First-principles data

## RbVBr₆ [F4̄3m, #216], +3% uniaxial strain parallel to [001]
PET-OMat-S+D3(BJ) (machine-learned potential) results
volume: 33.6 Å³/atom

## TiFeBC [P4/nmm, #129]
PBEsol results
remark: not the ground state
volume: 9.5 Å³/atom

## PtAg₃ [I4/mmm, #139]
OFR2 results
volume: 16.3 Å³/atom

## MgCd₃S₃Se [Pmmm, #47], +1.5% (100) biaxial strain
BEEF-vdW results
volume: 21.7 Å³/atom

## La₃Au₂Pb₄ [C2/m, #12]
HSEsol results
volume: 28.4 Å³/atom

## PbHOBr [P6₃mc, #186]
MACE-MPA-0 (machine-learned potential) results
volume: 21.1 Å³/atom

## cubic KZnF₃
PET-MAD-S 1.6 (machine-learned potential) results
volume: 13.2 Å³/atom
expt.: volume = 13.29 Å³/atom (diffraction)

## WMo₂SiN₂ [P4mm, #99]
BEEF-vdW results
volume: 12.0 Å³/atom

## In3Ga3Al4P6Bi4 [Cm]
PET-OMat-S (machine-learned potential) results
volume: 27.1 Å³/atom

## Hf₂Nb₂B₃ [C2/m, #12], +1% (001) biaxial strain
PBEsol results
volume: 14.6 Å³/atom

## hcp Cu [P63/mmc], +3% biaxial strain in the (0001) plane
HSE06 results
volume: 12.5 Å³/atom
expt.: unstrained Cu (Fm-3m): volume = 11.81 Å³/atom (diffraction)

## Mn₂Fe₅Ni₃ [P2/m, #10]
PBEsol results
remark: doubtful
volume: 10.6 Å³/atom

## In₆AlSb₇ [R3m, #160], -0.75% uniaxial strain parallel to [11̄00]
PBEsol results
volume: 33.8 Å³/atom

## Pb₂Hg₂SeTe₃ [P4̄m2, #115]
LAK results
volume: 41.9 Å³/atom

## MnPb₃S₂Te₂ [R3̄m, #166]
r²SCAN results
volume: 27.9 Å³/atom

## CoFeAs [F4̄3m, #216]
PBEsol results
volume: 12.8 Å³/atom

## Cu2PbS2Te [Imm2]
PBEsol results
volume: 22.9 Å³/atom

## Ir₅Pd [P4/mmm, #123]
MACE-MPA-0 (machine-learned potential) results
volume: 14.5 Å³/atom

## Ni₉GaGe₂ [P4/mmm, #123]
r²SCAN results
volume: 11.1 Å³/atom

## InAlAs2 [P3m1]
r²SCAN results
volume: 25.5 Å³/atom

## Co₂CuIn₂ [I4/mmm, #139], -2.4% uniaxial strain parallel to [100]
PET-OMat-S (machine-learned potential) results
volume: 15.3 Å³/atom

## CaPtSe₃ [P6₃/mmc, #194]
r²SCAN results
volume: 25.2 Å³/atom

## Pb₃CdSe₄ [Amm2, #38], at a pressure of 3 GPa
r²SCAN+rVV10 results
volume: 25.7 Å³/atom

## Nb₃Ti₂Mo₂ [R3̄m, #166]
HSE06 results
volume: 16.7 Å³/atom